- columbite-type magnesium metaniobate: RPBE calculated smallest direct band-gap energy E_g,dir 3.65 eV [lab value: optical gap 4.2 eV (single crystal, 15 K, optical absorption edge)]
- D022 titanium trialuminide (space group No. 139): PET-MAD (a learned potential that was trained on r²SCAN), at its own relaxed structure and not DFT's enthalpy of formation -0.44 eV/atom [lab value: formation enthalpy -35 kcal/mol, or -0.379 eV/atom (298 K)]
- Na2MoO4 (space group Fd-3m): DFT-PBEsol (remark: of the electrons alone, at long wavelengths) real part of the refractive index 1.71, birefringence Δn 0.000 [lab value: refractive index 1.714 (powder, at 589 nm, grain immersion)]
- diruthenium trisilicide (space group No. 60): r²SCAN+rVV10 calculated smallest direct band-gap energy E_g,dir 0.66 eV [lab value: band gap 0.7 eV (orthorhombic, bulk sample, from intrinsic conduction, high-temperature resistivity)]
- MnCuO2 (space group No. 12): DFT-PBE V/N 11.8 A^3/atom [lab value: volume 11.38 Å³/atom (diffraction)]
- orthorhombic bismuth trisulfide: revPBE (remark: it relaxed far from the starting structure) highest vibrational frequency at Γ including longitudinal-transverse optical splitting 296 cm⁻¹
- Ga3Nb5 (space group No. 140): SCAN enthalpy of formation -0.44 eV/atom [lab value: formation enthalpy -212 kJ/mol (give or take 0.018, by direct synthesis calorimetry)]
- Mn3Sm2Sb4S12 (space group No. 12): r²SCANh (remark: in its own antiferromagnetic order; 4f moments left out) magnetic moment 0.00 μB/atom
- ErPO4 (space group I41/amd): DFT-HSE06 a 6.855 angstrom, lattice parameter c 5.962 angstrom [lab value: a = 6.851, c = 5.997 Å (diffraction)]
- BGSe (space group No. 7): HSE06+D3 calculated band gap E_g 2.67 eV [lab value: band gap 2.64 eV]
- AlB2-type tantalum diboride: revPBE+D3 bulk modulus B 325 GPa [lab value: bulk modulus 336.3 GPa (AlB2-type hexagonal, powder, equation of state from high-pressure X-ray diffraction)]
- langbeinite-type dithallium dicadmium sulfate: SCAN calculated band gap E_g 4.89 eV